{"formula": "inverse Heusler Fe₂CoGa", "xc": "MS2", "net magnetic moment [μB per atom]": 1.44, "experimental value": "Fe2CoGa (L2_1, Fm-3m): saturation moment per atom = 1.27 μB"}
{"formula": "MnFeZn₂", "sg": "#225", "xc": "WC", "net magnetic moment [μB per atom]": 1.27}
{"formula": "SrCr₂C₂", "sg": "#139", "xc": "SCAN", "net magnetic moment [μB per atom]": 0.80}
{"formula": "MoN2F4", "sg": "P-1", "case": "-0.8% uniaxial strain along [100]", "xc": "r2SCAN+rVV10", "net magnetic moment [μB per atom]": 0.29}
{"formula": "Sr₂Fe₂OS₂H₂", "sg": "#139", "case": "with the lattice vectors of Sr₂Fe₂OS₂F₂", "xc": "PBEsol+SOC", "net magnetic moment [μB per atom]": 0.87}
{"formula": "CrCu2Pd", "sg": "P4/mmm", "case": "on the lattice of CrPt2Pd", "xc": "r2SCAN+rVV10", "net magnetic moment [μB per atom]": 1.07}
{"formula": "NaEuS₂", "sg": "#166", "xc": "r2SCAN", "net magnetic moment [μB per atom]": 1.50}
{"formula": "V₂FePd₅", "sg": "#139", "xc": "HSEsol", "remark": "doubtful: the run may have ended in a false, metastable or unconverged electronic or spin state", "net magnetic moment [μB per atom]": 0.52}
{"formula": "MoAu₆Al", "sg": "#123", "xc": "rev-vdW-DF2", "remark": "not the ground state; doubtful: the run may have ended in a false, metastable or unconverged electronic or spin state", "net magnetic moment [μB per atom]": 0.00}
{"formula": "EuC2", "sg": "I4/mmm", "xc": "mBEEF", "net magnetic moment [μB per atom]": 2.31, "experimental value": "EuC2 (C2/c): saturation moment per atom = 2.233 μB (ceramic, 2.5 K, vibrating sample magnetometry up to 14 T)"}
{"formula": "LaCo₂SiAs", "sg": "#107", "xc": "HSE06", "remark": "doubtful: the cell isn't fully relaxed", "net magnetic moment [μB per atom]": 0.61}
{"formula": "MnCo₃", "sg": "#221", "xc": "LDA", "net magnetic moment [μB per atom]": 0.37, "experimental value": "Co0.75Mn0.25 (alloy, Fm-3m): saturation moment per atom = 0.5 μB (magnetisation)"}
{"formula": "Hf₃VP₄", "sg": "#156", "xc": "r2SCAN", "net magnetic moment [μB per atom]": 0.21}
{"formula": "GdScO₂", "sg": "#166", "case": "at 4 GPa", "xc": "SCAN+rVV10", "net magnetic moment [μB per atom]": 1.75}
{"formula": "VInO₂", "sg": "#166", "xc": "r2SCAN", "net magnetic moment [μB per atom]": 0.46}
{"formula": "TiV₂MoSe₆", "sg": "#146", "xc": "PBEsol+SOC", "remark": "doubtful", "net magnetic moment [μB per atom]": 0.22}
{"formula": "Cs₂SrMnI₄Br₂", "sg": "#139", "xc": "LDA", "net magnetic moment [μB per atom]": 0.50}
{"formula": "L10 IrMn", "case": "applied [110]–[001] shear of +3.6%", "xc": "HSE06", "net magnetic moment [μB per atom]": 0.00}
{"formula": "ilmenite TiFeO₃", "xc": "vdW-DF2", "net magnetic moment [μB per atom]": 0.80}
{"formula": "Fr₂MnI₂Cl₄", "sg": "#139", "case": "(001)-plane biaxial strain: +1%, cell clamped out of plane", "xc": "r2SCAN+rVV10", "net magnetic moment [μB per atom]": 0.33}
{"formula": "Y2TiIn2", "sg": "Immm", "case": "on the lattice of Y2ScIn2", "xc": "LAK", "net magnetic moment [μB per atom]": 0.42}
{"formula": "CoIr₃Ni", "sg": "#8", "xc": "HSE06", "net magnetic moment [μB per atom]": 0.74}
{"formula": "stannite-type CuMn₂InSe₄", "sg": "#121", "case": "biaxially strained by -0.75% in the (001) plane", "xc": "AM05", "net magnetic moment [μB per atom]": 0.00}
{"formula": "TiIrCoAl", "sg": "#216", "case": "at 12 GPa", "xc": "r2SCAN+rVV10", "net magnetic moment [μB per atom]": 0.25}